Relaxed structures from a DFT study of Bi on Al's site in AlF3 (R-3c)

They can include metastable forms and reference structures, such as a clean host or a free molecule. Learned potentials proposed many of the starting structures, and made any amorphous part.

A periodic cell (Al15BiF48, charge +2), relaxed in r2SCAN with forces of up to 0.34 eV/Å left:
64
Lattice="-4.884 -8.4593 0 -9.768 0 0 -4.884 -2.8198 -8.323" pbc="T T T"
F -11.125 -8.183 -7.351
F -6.884 -5.545 -7.353
F -14.279 -9.889 -7.273
F -16.073 -8.064 -7.272
F -13.596 -7.423 -7.271
F -11.285 -3.191 -7.348
F -9.052 -9.803 -7.173
F -8.746 -7.337 -7.227
F -11.746 -5.675 -7.225
F -13.726 -4.179 -7.178
F -8.805 -3.905 -7.227
F -6.523 -2.94 -7.182
Al -14.65 -8.459 -6.24
Al -9.787 -8.332 -6.154
Al -12.087 -4.274 -6.153
Al -7.422 -4.312 -6.155
F -10.777 -9.542 -5.261
F -5.878 -4.565 -5.267
F -12.642 -2.809 -5.265
F -15.699 -9.496 -5.208
F -13.229 -8.849 -5.205
F -15.022 -7.034 -5.206
F -10.346 -6.981 -5.191
F -8.315 -5.469 -5.192
F -10.638 -4.465 -5.19
F -8.377 -8.725 -5.116
F -13.132 -5.298 -5.117
F -7.785 -2.893 -5.119
Al -14.65 -5.639 -4.163
Al -9.766 -5.639 -4.162
Al -12.208 -1.41 -4.162
Al -7.324 -1.41 -4.162
F -11.746 -8.385 -3.207
F -6.399 -5.981 -3.209
F -11.154 -2.554 -3.208
F -6.89 -8.47 -3.06
F -8.895 -6.814 -3.135
F -13.655 -6.714 -3.059
F -11.218 -5.811 -3.132
F -9.186 -4.298 -3.134
F -4.51 -4.245 -3.12
F -6.302 -2.43 -3.12
F -3.833 -1.784 -3.118
F -8.755 -1.737 -3.064
Al -12.111 -6.968 -2.169
Al -7.445 -7.005 -2.173
Al -9.744 -2.946 -2.171
Al -4.882 -2.82 -2.085
F -10.48 -1.477 -1.151
F -13.01 -8.339 -1.144
F -10.726 -7.373 -1.099
F -5.805 -7.1 -1.149
F -7.784 -5.604 -1.1
F -10.785 -3.942 -1.098
F -5.934 -3.858 -1.054
F -3.458 -3.215 -1.053
F -5.252 -1.39 -1.053
F -8.246 -8.088 -0.977
F -12.649 -5.733 -0.972
F -8.405 -3.097 -0.975
Al -12.207 -4.229 -0.001
Al -7.324 -4.23 -0.001
Bi -9.762 -0.003 -0.004
Al -4.882 0 -0.001

A periodic cell (Al15BiF48), relaxed in r2SCAN with forces of up to 0.25 eV/Å left:
64
Lattice="-4.884 -8.4593 0 -9.768 0 0 -4.884 -2.8198 -8.323" pbc="T T T"
F -14.264 -9.888 -7.257
F -11.145 -8.163 -7.339
F -16.079 -8.078 -7.258
F -13.607 -7.411 -7.26
F -6.887 -5.57 -7.342
F -11.259 -3.184 -7.336
F -8.74 -7.256 -7.212
F -11.68 -5.714 -7.218
F -8.871 -3.945 -7.222
F -8.996 -9.656 -7.096
F -13.63 -4.303 -7.091
F -6.675 -2.959 -7.096
Al -14.649 -8.459 -6.242
Al -9.748 -8.368 -6.177
Al -12.137 -4.291 -6.175
Al -7.41 -4.258 -6.179
F -10.783 -9.555 -5.259
F -5.86 -4.562 -5.266
F -12.651 -2.796 -5.266
F -15.698 -9.482 -5.209
F -13.238 -8.855 -5.211
F -15.011 -7.037 -5.211
F -10.301 -7 -5.199
F -8.32 -5.422 -5.203
F -10.674 -4.496 -5.2
F -8.37 -8.671 -5.026
F -13.082 -5.33 -5.015
F -7.835 -2.917 -5.023
Al -17.092 -9.868 -4.161
Al -14.647 -5.639 -4.16
Al -9.765 -5.64 -4.17
Al -7.325 -1.411 -4.16
F -11.691 -8.36 -3.305
F -6.452 -5.945 -3.313
F -11.163 -2.617 -3.309
F -6.877 -8.477 -3.054
F -8.859 -6.786 -3.136
F -13.667 -6.722 -3.051
F -11.209 -5.855 -3.132
F -9.226 -4.283 -3.136
F -4.52 -4.243 -3.105
F -6.297 -2.421 -3.105
F -3.831 -1.795 -3.107
F -8.758 -1.723 -3.058
Al -7.401 -6.972 -2.152
Al -9.796 -2.929 -2.153
Al -12.103 -7.021 -2.147
Al -4.882 -2.819 -2.077
F -12.801 -8.333 -1.221
F -5.915 -6.924 -1.226
F -10.585 -1.668 -1.229
F -10.634 -7.322 -1.109
F -7.873 -5.548 -1.115
F -10.795 -4.052 -1.12
F -5.934 -3.86 -1.06
F -3.454 -3.211 -1.061
F -5.258 -1.386 -1.062
F -8.256 -8.086 -0.984
F -12.644 -5.725 -0.979
F -8.404 -3.106 -0.982
Bi -14.651 -8.464 -0.037
Al -9.76 -8.455 0
Al -12.207 -4.236 0
Al -7.33 -4.226 -0.001

A periodic cell (Al15BiF48, charge -4), relaxed in r2SCAN with forces of up to 0.26 eV/Å left:
64
Lattice="-4.884 -8.4593 0 -9.768 0 0 -4.884 -2.8198 -8.323" pbc="T T T"
Al -17.086 -7.18 -8.259
Al -12.155 -7.073 -8.237
F -8.707 -3.931 -7.377
F -11.07 -3.263 -7.372
F -13.514 -4.062 -7.256
F -14.306 -9.91 -7.196
F -16.096 -8.267 -7.199
F -11.187 -8.149 -7.198
F -13.629 -7.46 -7.239
F -8.768 -7.492 -7.246
F -9.188 -9.925 -7.07
F -6.965 -5.894 -7.125
F -11.716 -5.729 -7.142
F -11.89 -10.67 -6.871
Al -7.053 -3.942 -6.548
Al -9.708 -8.608 -6.174
Al -14.647 -8.507 -6.168
Al -12.154 -4.183 -6.244
F -5.707 -4.441 -5.36
F -14.995 -7.004 -5.254
F -12.444 -2.747 -5.263
F -13.194 -8.885 -5.185
F -10.169 -7.13 -5.168
F -8.358 -5.359 -5.248
F -10.727 -4.596 -5.198
F -13.124 -5.24 -5.082
F -10.72 -9.583 -5.041
F -15.609 -9.481 -5.041
F -8.295 -8.78 -4.983
F -7.728 -3.058 -4.925
Al -9.69 -5.674 -4.194
Al -4.881 -5.594 -4.211
Al -7.308 -1.529 -4.133
Al -2.385 -1.388 -3.866
F -6.482 -5.695 -3.435
F -4.053 -2.074 -3.437
F -6.698 -8.08 -3.294
F -11.052 -2.751 -3.303
F -11.738 -8.479 -3.207
F -13.635 -6.744 -3.18
F -8.741 -6.727 -3.091
F -11.179 -6.016 -3.145
F -8.724 -1.814 -3.113
F -4.489 -4.354 -3.001
F -9.258 -4.333 -3.048
F -6.351 -2.534 -2.96
Al -12.191 -7.123 -2.091
Al -7.176 -6.803 -2.121
Al -4.836 -2.87 -2.06
Al -9.742 -2.93 -1.999
F -2.547 -1.319 -2.026
F -5.722 -6.428 -1.314
F -5.086 -1.331 -1.175
F -12.861 -8.279 -1.066
F -10.622 -7.342 -1.103
F -7.858 -5.465 -1.08
F -8.218 -7.822 -0.963
F -12.622 -5.742 -1.02
F -10.758 -4.19 -1.019
F -3.452 -3.325 -1.011
F -8.224 -3.159 -0.964
F -5.835 -3.795 -0.897
Bi -10.435 -0.812 -0.577
Al -9.647 -8.413 -0.051

A periodic cell (Al15BiF48, charge -3, atomic moments summing to 0.7 μB), relaxed in r2SCAN with forces of up to 0.14 eV/Å left:
64
Lattice="-4.884 -8.4593 0 -9.768 0 0 -4.884 -2.8198 -8.323" pbc="T T T"
Al -17.077 -7.117 -8.293
Al -12.15 -7.073 -8.246
F -6.927 -5.645 -7.285
F -8.812 -3.967 -7.297
F -11.123 -3.191 -7.332
F -14.25 -9.889 -7.205
F -9.122 -9.847 -7.167
F -11.163 -8.156 -7.218
F -16.06 -8.138 -7.209
F -13.611 -7.411 -7.219
F -8.703 -7.378 -7.195
F -11.689 -5.702 -7.182
F -13.547 -4.072 -7.223
F -6.776 -2.729 -6.916
Al -9.666 -8.587 -6.203
Al -14.632 -8.481 -6.174
Al -12.172 -4.186 -6.229
Al -7.34 -4.175 -6.215
F -5.793 -4.527 -5.322
F -13.165 -8.852 -5.21
F -10.16 -7.118 -5.173
F -15.008 -7.013 -5.214
F -8.314 -5.372 -5.235
F -10.703 -4.607 -5.216
F -12.497 -2.772 -5.207
F -10.741 -9.602 -5.141
F -15.618 -9.47 -5.081
F -13.13 -5.277 -5.086
F -8.29 -8.784 -5.011
F -7.863 -2.993 -4.923
Al -9.742 -5.689 -4.169
Al -4.875 -5.611 -4.175
Al -7.282 -1.469 -4.144
Al -2.368 -1.4 -3.866
F -6.481 -5.701 -3.369
F -10.987 -2.766 -3.379
F -4.057 -1.952 -3.365
F -6.754 -8.094 -3.283
F -11.691 -8.443 -3.212
F -13.642 -6.737 -3.129
F -8.776 -6.735 -3.094
F -11.199 -5.983 -3.126
F -9.218 -4.345 -3.078
F -4.465 -4.303 -3.053
F -8.679 -1.752 -3.128
F -6.346 -2.534 -3.022
Al -12.186 -7.107 -2.069
Al -7.241 -6.82 -2.105
Al -9.693 -2.914 -2.07
Al -4.862 -2.855 -2.068
F -2.404 -1.392 -1.984
F -5.782 -6.542 -1.267
F -12.896 -8.296 -1.076
F -10.643 -7.339 -1.08
F -10.769 -4.098 -1.052
F -5.15 -1.353 -1.125
F -8.239 -7.899 -0.961
F -12.611 -5.726 -0.99
F -7.906 -5.508 -1.039
F -5.849 -3.858 -0.962
F -3.485 -3.311 -1.018
F -8.198 -3.181 -1.007
Bi -10.265 -0.749 -0.704
Al -9.682 -8.426 -0.02

A periodic cell (Al15BiF48, charge -1, atomic moments summing to 0.7 μB), relaxed in r2SCAN with forces of up to 0.16 eV/Å left:
64
Lattice="-4.884 -8.4593 0 -9.768 0 0 -4.884 -2.8198 -8.323" pbc="T T T"
Al -14.637 -11.271 -8.32
Al -17.092 -7.063 -8.319
Al -12.22 -7.043 -8.32
F -11.181 -8.144 -7.308
F -6.884 -5.618 -7.305
F -11.218 -3.157 -7.297
F -14.233 -9.892 -7.237
F -8.915 -9.508 -7.241
F -16.092 -8.102 -7.242
F -13.62 -7.393 -7.247
F -8.76 -7.17 -7.214
F -11.597 -5.741 -7.218
F -13.537 -4.431 -7.241
F -8.94 -4.013 -7.229
F -6.849 -2.973 -7.248
Al -14.649 -8.46 -6.239
Al -9.732 -8.383 -6.226
Al -12.155 -4.293 -6.225
Al -7.408 -4.243 -6.229
F -10.774 -9.557 -5.267
F -5.862 -4.553 -5.277
F -12.657 -2.8 -5.275
F -15.688 -9.486 -5.197
F -13.238 -8.842 -5.197
F -15.02 -7.043 -5.201
F -10.266 -7.024 -5.194
F -8.321 -5.382 -5.2
F -10.714 -4.515 -5.193
F -8.364 -8.686 -5.041
F -13.101 -5.325 -5.037
F -7.824 -2.903 -5.044
Al -7.327 -9.864 -4.161
Al -14.644 -5.638 -4.161
Al -9.767 -5.641 -4.179
Al -7.327 -1.416 -4.159
F -11.707 -8.384 -3.277
F -6.43 -5.944 -3.293
F -11.175 -2.595 -3.286
F -8.824 -6.762 -3.15
F -11.206 -5.896 -3.142
F -9.268 -4.265 -3.148
F -4.511 -4.239 -3.109
F -6.296 -2.435 -3.112
F -3.84 -1.792 -3.113
F -6.884 -8.462 -3.041
F -13.65 -6.723 -3.038
F -8.769 -1.74 -3.048
Al -12.085 -7.037 -2.099
Al -7.395 -6.949 -2.109
Al -9.822 -2.933 -2.106
Al -4.882 -2.818 -2.073
F -10.538 -7.244 -1.111
F -6.026 -6.746 -1.067
F -7.976 -5.508 -1.119
F -10.779 -4.164 -1.123
F -5.933 -3.871 -1.07
F -3.442 -3.202 -1.072
F -10.687 -1.857 -1.057
F -5.273 -1.375 -1.08
F -12.581 -8.313 -1.04
F -8.274 -8.102 -1.009
F -12.647 -5.698 -1.002
F -8.386 -3.118 -1.002
Bi -14.645 -8.465 -0.15

A periodic cell (Al15BiF48, charge +1, atomic moments summing to 0.9 μB), relaxed in r2SCAN with forces of up to 0.14 eV/Å left:
64
Lattice="-4.884 -8.4593 0 -9.768 0 0 -4.884 -2.8198 -8.323" pbc="T T T"
F -11.133 -8.182 -7.357
F -6.883 -5.554 -7.357
F -11.278 -3.192 -7.358
F -14.274 -9.892 -7.269
F -16.077 -8.073 -7.268
F -13.601 -7.421 -7.273
F -8.744 -7.294 -7.226
F -11.71 -5.702 -7.223
F -8.843 -3.929 -7.226
F -9.009 -9.719 -7.135
F -13.674 -4.26 -7.135
F -6.613 -2.944 -7.127
Al -14.649 -8.461 -6.246
Al -9.766 -8.358 -6.175
Al -12.117 -4.283 -6.176
Al -7.414 -4.285 -6.174
F -10.782 -9.558 -5.271
F -5.866 -4.564 -5.272
F -12.646 -2.802 -5.276
F -15.695 -9.492 -5.212
F -13.231 -8.853 -5.215
F -15.018 -7.037 -5.216
F -10.324 -6.996 -5.2
F -8.315 -5.45 -5.202
F -10.659 -4.483 -5.202
F -8.371 -8.694 -5.075
F -13.107 -5.32 -5.073
F -7.82 -2.91 -5.072
Al -14.649 -5.642 -4.168
Al -9.766 -5.643 -4.169
Al -12.207 -1.413 -4.168
Al -7.324 -1.413 -4.166
F -11.712 -8.375 -3.261
F -6.426 -5.963 -3.264
F -11.159 -2.593 -3.264
F -6.884 -8.481 -3.061
F -8.874 -6.802 -3.135
F -13.665 -6.721 -3.062
F -11.217 -5.835 -3.136
F -9.207 -4.29 -3.137
F -4.513 -4.248 -3.117
F -6.3 -2.432 -3.119
F -3.834 -1.794 -3.124
F -8.751 -1.725 -3.061
Al -12.116 -6.999 -2.16
Al -7.416 -6.999 -2.162
Al -9.766 -2.929 -2.16
Al -4.881 -2.822 -2.088
F -12.914 -8.336 -1.198
F -5.857 -7.02 -1.202
F -10.53 -1.572 -1.2
F -10.684 -7.352 -1.11
F -7.823 -5.581 -1.112
F -10.787 -3.995 -1.111
F -5.93 -3.861 -1.061
F -3.453 -3.211 -1.065
F -5.253 -1.39 -1.067
F -8.247 -8.09 -0.976
F -12.646 -5.73 -0.977
F -8.401 -3.103 -0.978
Al -12.207 -4.232 -0.005
Al -7.324 -4.232 -0.006
Bi -9.767 -0.005 -0.005
Al -4.88 -0.001 -0.006

A periodic cell (Al15BiF48, charge -1, atomic moments summing to 0.7 μB), relaxed in r2SCAN with forces of up to 0.11 eV/Å left:
64
Lattice="-4.884 -8.4593 0 -9.768 0 0 -4.884 -2.8198 -8.323" pbc="T T T"
Al -14.602 -11.246 -8.304
Al -17.087 -7.075 -8.297
Al -12.235 -7.026 -8.301
F -11.2 -8.129 -7.294
F -6.88 -5.647 -7.272
F -11.171 -3.135 -7.273
F -14.208 -9.871 -7.217
F -8.977 -9.609 -7.175
F -16.086 -8.116 -7.225
F -13.632 -7.379 -7.229
F -8.761 -7.229 -7.218
F -11.66 -5.699 -7.219
F -13.569 -4.265 -7.215
F -8.866 -3.971 -7.238
F -6.699 -2.988 -7.178
Al -14.645 -8.452 -6.213
Al -9.744 -8.416 -6.22
Al -12.172 -4.242 -6.224
Al -7.36 -4.233 -6.219
F -15.679 -9.476 -5.168
F -10.787 -9.548 -5.233
F -13.237 -8.829 -5.165
F -15.015 -7.037 -5.176
F -10.26 -7.022 -5.205
F -8.316 -5.364 -5.205
F -5.844 -4.55 -5.248
F -10.72 -4.509 -5.202
F -12.645 -2.775 -5.243
F -8.365 -8.675 -5.026
F -13.108 -5.3 -5.045
F -7.818 -2.899 -5.033
Al -9.765 -5.632 -4.201
Al -7.329 -9.845 -4.144
Al -14.631 -5.625 -4.147
Al -7.329 -1.42 -4.14
F -6.439 -5.924 -3.303
F -11.178 -2.581 -3.265
F -11.71 -8.386 -3.243
F -8.829 -6.749 -3.153
F -11.198 -5.887 -3.15
F -9.273 -4.266 -3.148
F -4.508 -4.235 -3.077
F -6.292 -2.427 -3.085
F -3.837 -1.784 -3.092
F -6.895 -8.439 -3.025
F -13.625 -6.701 -3.025
F -8.765 -1.763 -3.03
Al -12.046 -7.022 -2.089
Al -7.404 -6.905 -2.115
Al -9.837 -2.952 -2.095
Al -4.877 -2.809 -2.049
F -10.489 -7.222 -1.114
F -6.01 -6.675 -1.096
F -7.987 -5.481 -1.114
F -10.785 -4.191 -1.12
F -5.242 -1.35 -1.061
F -12.523 -8.278 -0.985
F -8.22 -8.065 -0.974
F -12.645 -5.716 -0.976
F -5.948 -3.842 -1.045
F -3.442 -3.211 -1.047
F -8.416 -3.099 -0.97
F -10.72 -1.897 -1.021
Bi -14.652 -8.45 -0.389

A periodic cell (Al15BiF48, charge -3, atomic moments summing to 0.7 μB), relaxed in r2SCAN with forces of up to 0.25 eV/Å left:
64
Lattice="-4.884 -8.4593 0 -9.768 0 0 -4.884 -2.8198 -8.323" pbc="T T T"
Al -17.064 -7.096 -8.3
Al -12.165 -7.038 -8.304
F -13.606 -7.379 -7.255
F -11.139 -3.173 -7.324
F -14.229 -9.887 -7.22
F -9.142 -9.811 -7.221
F -16.043 -8.124 -7.219
F -11.199 -8.126 -7.245
F -8.721 -7.34 -7.225
F -11.648 -5.704 -7.202
F -6.912 -5.684 -7.228
F -13.559 -4.125 -7.156
F -8.863 -3.95 -7.173
F -6.704 -2.851 -6.982
Al -9.707 -8.539 -6.28
Al -14.595 -8.469 -6.231
Al -12.152 -4.229 -6.247
Al -7.337 -4.221 -6.211
F -13.143 -8.85 -5.253
F -5.796 -4.58 -5.312
F -10.723 -9.585 -5.192
F -15.605 -9.487 -5.157
F -14.956 -7.063 -5.212
F -10.153 -7.087 -5.181
F -8.31 -5.355 -5.187
F -10.711 -4.569 -5.186
F -12.543 -2.786 -5.23
F -8.299 -8.762 -5.131
F -13.08 -5.322 -5.069
F -7.788 -2.97 -4.945
Al -14.611 -5.636 -4.192
Al -7.261 -1.438 -4.171
Al -17.053 -9.856 -4.133
Al -9.733 -5.666 -4.138
F -6.438 -5.935 -3.441
F -11.679 -8.403 -3.267
F -6.96 -8.381 -3.154
F -4.539 -4.228 -3.17
F -11.167 -2.571 -3.232
F -3.852 -1.824 -3.175
F -8.672 -1.735 -3.164
F -13.614 -6.7 -3.096
F -8.738 -6.684 -3.08
F -11.18 -5.968 -3.106
F -9.323 -4.234 -3.098
F -6.256 -2.425 -3.065
Al -12.145 -7.111 -2.065
Al -4.826 -2.83 -2.071
Al -7.173 -6.868 -2.037
Al -9.731 -2.799 -2.039
F -5.734 -6.296 -1.257
F -12.886 -8.331 -1.141
F -10.625 -7.397 -1.09
F -7.916 -5.464 -1.092
F -3.538 -3.536 -1.113
F -5.143 -1.386 -1.066
F -10.755 -3.999 -1.026
F -5.906 -3.784 -1.022
F -8.239 -3.126 -1.016
F -2.496 -1.526 -0.977
F -8.262 -7.82 -0.934
F -12.511 -5.778 -0.937
Bi -10.273 -0.575 -0.771
Al -9.652 -8.459 -0.003

A periodic cell (Al15BiF48, charge -1, atomic moments summing to 0.7 μB), relaxed in r2SCAN with forces of up to 0.11 eV/Å left:
64
Lattice="-4.884 -8.4593 0 -9.768 0 0 -4.884 -2.8198 -8.323" pbc="T T T"
Al -7.327 -7.047 -8.306
F -14.233 -9.894 -7.253
F -11.17 -8.153 -7.337
F -16.078 -8.096 -7.256
F -13.617 -7.411 -7.272
F -6.873 -5.614 -7.28
F -11.225 -3.19 -7.328
F -9.028 -9.674 -7.187
F -8.736 -7.256 -7.207
F -11.665 -5.723 -7.23
F -8.881 -3.974 -7.236
F -13.629 -4.375 -7.061
F -6.697 -2.994 -7.134
Al -14.644 -8.461 -6.251
Al -9.74 -8.44 -6.241
Al -12.136 -4.295 -6.191
Al -7.389 -4.235 -6.191
F -12.657 -2.809 -5.29
F -15.693 -9.488 -5.241
F -10.795 -9.547 -5.237
F -13.231 -8.833 -5.213
F -14.998 -7.036 -5.213
F -10.235 -7.027 -5.203
F -8.304 -5.379 -5.186
F -5.845 -4.558 -5.245
F -10.672 -4.522 -5.222
F -8.37 -8.713 -5.062
F -13.055 -5.34 -4.99
F -7.836 -2.904 -5.026
Al -12.216 -9.865 -4.157
Al -14.629 -5.641 -4.154
Al -9.744 -5.627 -4.166
Al -12.214 -1.422 -4.199
F -11.142 -2.632 -3.413
F -6.427 -5.942 -3.306
F -11.72 -8.374 -3.25
F -11.197 -5.874 -3.154
F -6.883 -8.47 -3.127
F -8.817 -6.756 -3.133
F -9.297 -4.243 -3.106
F -4.509 -4.243 -3.098
F -6.301 -2.425 -3.104
F -3.82 -1.815 -3.115
F -8.784 -1.712 -3.092
F -13.649 -6.726 -3.04
Al -12.078 -6.988 -2.113
Al -7.359 -6.999 -2.147
Al -9.904 -2.824 -2.095
Al -4.883 -2.817 -2.076
F -5.868 -7.036 -1.271
F -11.21 -1.782 -1.27
F -10.546 -7.263 -1.122
F -7.828 -5.581 -1.105
F -10.769 -4.071 -1.073
F -5.945 -3.853 -1.07
F -5.265 -1.366 -1.087
F -12.679 -8.178 -1.038
F -8.248 -8.109 -1.011
F -12.617 -5.658 -1.014
F -3.505 -3.23 -1.026
F -8.418 -3.146 -0.991
Bi -9.763 -0.317 -0.263
Al -9.736 -8.452 -0.009
Al -7.332 -4.235 -0.009

A periodic cell (Al37BiF114, charge +2), relaxed in r2SCAN with forces of up to 0.41 eV/Å left:
152
Lattice="0 0 -12.4844 7.326 9.8692 4.1615 12.21 -1.4099 -4.1615" pbc="T T T"
Bi 12.207 -1.408 -16.639
F 12.922 0.067 -15.489
Al 12.189 1.548 -14.453
F 11.198 0.341 -13.559
F 6.312 0.323 -13.531
F 8.758 1.039 -13.536
F 13.612 1.121 -13.459
F 11.712 2.896 -13.477
Al 4.886 -0.001 -12.486
Al 9.753 0.005 -12.461
Al 12.209 4.288 -12.435
F 3.372 -0.362 -11.476
F 10.2 1.422 -11.457
F 8.331 3.121 -11.47
F 5.888 3.882 -11.473
F 10.788 -1.052 -11.449
F 8.323 -0.34 -11.434
F 5.26 1.4 -11.445
F 3.425 3.149 -11.446
F 13.218 3.176 -11.436
F 10.77 3.932 -11.412
F 15.668 3.928 -11.432
F 12.649 5.674 -11.414
F 15.646 7.372 -11.407
F 17.902 8.337 -11.33
Al 4.864 2.835 -10.419
Al 9.757 2.83 -10.41
Al 14.656 2.835 -10.398
Al 12.214 7.075 -10.388
Al 16.986 6.963 -10.292
F 2.022 0.001 -9.399
F 6.863 0.014 -9.396
F 11.809 0.001 -9.359
F 3.846 1.765 -9.374
F 8.742 1.756 -9.371
F 6.294 2.512 -9.393
F 11.193 2.492 -9.374
F 4.449 4.241 -9.37
F 9.316 4.255 -9.376
F 6.322 5.956 -9.4
F 11.169 6.014 -9.362
F 11.766 8.478 -9.361
F 13.659 1.747 -9.349
F 14.195 4.216 -9.338
F 16.056 5.877 -9.315
F 13.632 6.711 -9.334
F 8.699 6.769 -9.331
F 16.644 8.408 -9.298
Al 7.274 1.438 -8.372
Al 2.454 1.42 -8.3
Al 12.207 1.425 -8.346
Al 4.882 5.638 -8.325
Al 9.768 5.637 -8.321
Al 14.602 5.609 -8.274
F 3.458 0.324 -7.296
F 8.231 0.311 -7.332
F 1.022 1.052 -7.287
F 5.864 1.093 -7.309
F 10.719 1.069 -7.349
F 2.87 2.83 -7.271
F 7.744 2.828 -7.312
F 12.605 2.803 -7.271
F 15.629 4.541 -7.251
F 5.908 4.614 -7.284
F 10.762 4.563 -7.277
F 8.341 5.328 -7.285
F 13.181 5.297 -7.253
F 15.06 7.039 -7.274
F 5.328 7.129 -7.316
F 13.184 8.785 -7.271
F 13.219 0.341 -7.247
F 10.213 7.043 -7.245
F 8.25 8.51 -7.164
Al 9.636 0.051 -6.355
Al 7.349 4.239 -6.258
Al 0 0 -6.242
Al 4.899 0.004 -6.248
Al 12.187 4.22 -6.227
Al 14.637 8.455 -6.236
Al 9.9 8.408 -6.129
F 11.286 -0.052 -5.318
F 6.352 -0.327 -5.214
F 14.209 1.329 -5.169
F 4.476 1.42 -5.211
F 9.323 1.416 -5.24
F 11.195 3.131 -5.199
F 6.355 3.162 -5.232
F 13.628 3.845 -5.201
F 3.907 3.919 -5.234
F 8.774 3.896 -5.208
F 11.792 5.631 -5.173
F 16.666 5.628 -5.213
F 6.932 5.656 -5.214
F 13.672 7.366 -5.176
F 18.515 7.407 -5.197
F 6.317 8.117 -5.237
F 11.305 8.148 -5.153
F 16.078 8.136 -5.188
F 8.818 7.39 -5.135
Al 4.935 2.85 -4.211
Al 9.767 2.822 -4.163
Al 14.654 2.82 -4.159
Al 17.082 7.039 -4.185
Al 7.329 7.034 -4.138
Al 12.262 7.021 -4.112
F 2.892 0.051 -3.187
F 5.904 1.748 -3.15
F 10.836 1.691 -3.153
F 3.48 2.584 -3.171
F 7.77 -0.019 -3.123
F 8.367 2.446 -3.122
F 13.214 2.502 -3.084
F 5.341 4.243 -3.147
F 10.22 4.205 -3.109
F 15.087 4.218 -3.115
F 13.242 5.947 -3.091
F 8.343 5.968 -3.11
F 5.877 6.712 -3.135
F 10.794 6.703 -3.113
F 15.69 6.694 -3.11
F 12.673 8.444 -3.089
F 7.727 8.457 -3.125
F 17.515 8.457 -3.085
Al 2.552 1.497 -2.194
Al 7.323 1.384 -2.096
Al 4.88 5.624 -2.087
Al 9.78 5.628 -2.075
Al 14.672 5.624 -2.066
F 1.636 0.123 -1.155
F 3.89 1.087 -1.077
F 6.886 2.785 -1.071
F 3.867 4.531 -1.052
F 8.766 4.527 -1.073
F 11.213 8.8 -1.051
F 13.647 4.577 -1.011
F 6.318 5.282 -1.049
F 11.206 5.338 -1.014
F 16.111 5.309 -1.039
F 9.336 7.036 -1.027
F 14.276 7.059 -1.04
F 16.164 8.82 -1.009
F 8.748 9.511 -1.035
Al 7.327 4.17 -0.05
Al 9.783 8.454 -0.024
Al 14.651 8.46 0.002
F 7.825 5.562 0.991
F 5.924 7.338 0.974
F 13.223 8.136 1.046
F 10.778 7.42 1.052
F 8.338 8.118 1.076
Al 7.347 6.909 1.967
F 6.613 8.39 3.004
